{"compound": "GeSb₂S₄", "system": "2D sheet", "method": "r2SCAN+rVV10", "ΔHf [eV/atom]": -0.2}
{"compound": "InGaS₂", "space_group": "P-6m2", "system": "in the InGaSe₂ lattice", "method": "PBE+D3", "calculated bandgap [eV]": 0.4}
{"compound": "ZrFe₆Si₆", "space_group": "Cmmm", "system": "uniaxial strain ε = +1.5% along [1-100]", "method": "GGA-PBE", "remark": "doubtful", "net magnetic moment μ [Bohr magnetons per atom]": 0.0}
{"compound": "rubidium dihydrogen orthophosphate (RbH₂PO₄)", "space_group": "P2₁/m", "method": "PBE+D3(BJ)", "remark": "doubtful: it includes the strain energy of another functional's geometry", "ΔHf [eV/atom]": -1.9, "measured": "RbH2PO4 (I-42d): formation enthalpy -1569.7 kJ/mol (298 K)"}
{"compound": "InGaPAs", "space_group": "Cm", "method": "r2SCAN+D3(BJ)", "calculated bandgap [eV]": 0.9}
{"compound": "GeSi₃O₈", "space_group": "Pmm2", "method": "PW91", "remark": "doubtful: it includes the strain energy of another functional's geometry", "energy relative to the ordered Immm structure [meV/atom]": 2.933}
{"compound": "LiNbO3-type manganese metastannate", "method": "LDA", "net magnetic moment μ [Bohr magnetons per atom]": 0.0}
{"compound": "B1 yttrium(III) nitride", "system": "(001) plane strained biaxially by +0.8%", "method": "PET-OMat-S (machine-learned potential)", "volume [Å³ per atom]": 15, "measured": "unstrained YN (Fm-3m): volume 14.65 Å³/atom (diffraction)"}
{"compound": "In₂GeHfO₇", "space_group": "Cm", "system": "+3% biaxial strain parallel to (001), zero out-of-plane strain", "method": "HSE06@PBE", "calculated bandgap [eV]": 3.8}
{"compound": "InGaSeTe", "space_group": "Cm", "method": "MS2", "electronic density of states near the Fermi level (within about 0.4 eV) [states/eV per atom]": 0.398}
{"compound": "SnSi₂O₆", "space_group": "C222", "method": "r²SCAN", "calculated bandgap [eV]": 3.7}
{"compound": "RuFe₂Ni", "space_group": "P4/mmm", "system": "in the RuFe₂Pt lattice", "method": "GGA-PBEsol", "electronic density of states near the Fermi level (within about 0.2 eV) [states/eV per atom]": 1.762, "mean magnitude of the group velocity on the Fermi surface [10⁵ m/s]": 1.727, "spin polarization near EF [%]": -20.66, "maximum spin magnetic moment on a single atom [μ_B]": 2.790}
{"compound": "RuMn₃Se₈", "space_group": "R-3", "method": "optB88-vdW", "calculated bandgap [eV]": 0.0}
{"compound": "Ni₂Cu₂N", "space_group": "P4/mmm", "method": "SevenNet-l3i5 (machine-learned potential)", "volume [Å³ per atom]": 11}
{"compound": "InSc₂N₃", "space_group": "Cmcm", "method": "PET-MAD-S 1.6 (machine-learned potential)", "volume [Å³ per atom]": 14}
{"compound": "TiNiP₂S₆", "space_group": "C2", "method": "rev-vdW-DF2", "remark": "doubtful", "electron band mass [m_0]": 1.33}
{"compound": "HfZr₂TiO₈", "space_group": "P-4m2", "method": "GGA-PBE", "remark": "doubtful: it includes the strain energy of another functional's geometry", "ΔHf [eV/atom]": -3.4}
{"compound": "AlBN2", "space_group": "P-6m2", "method": "GW (G0W0@PBE)", "calculated direct gap Eg,dir [eV]": 3.961}
{"compound": "W₃MoSe₃Te₅", "space_group": "Pm", "system": "uniaxial strain ε = +0.8% along [010]", "method": "PBE+D3(BJ)", "electronic density of states near the Fermi level (within about 0.4 eV) [states/eV per atom]": 0.295, "energy difference ΔE with respect to the unstrained lattice [meV/atom]": 0.498, "tension-positive uniaxial stress [GPa]": 0.852}
{"compound": "WTiO₄", "space_group": "Cmmm", "system": "uniaxial strain ε = -3% along [100]", "method": "GGA-PBEsol", "electronic density of states near the Fermi level (within about 0.2 eV) [states/eV per atom]": 0.619}
{"compound": "Pt₃NiGe₂Si₂", "space_group": "Pm", "system": "(010) plane strained biaxially by +0.8%", "method": "GGA-PBE", "volume [Å³ per atom]": 15}
{"compound": "MoNi2", "space_group": "I4/mmm", "method": "PET-OMat-S (machine-learned potential)", "ΔHf [eV/atom]": 0.0}
{"compound": "FeCr₂BiO₈", "space_group": "P-3m1", "method": "r²SCAN", "net magnetic moment μ [Bohr magnetons per atom]": 0.4}
{"compound": "Mg₄CdZnO₆", "space_group": "P2/m", "system": "at 4 GPa", "method": "LDA", "remark": "doubtful: the cell isn't fully relaxed", "volume [Å³ per atom]": 10}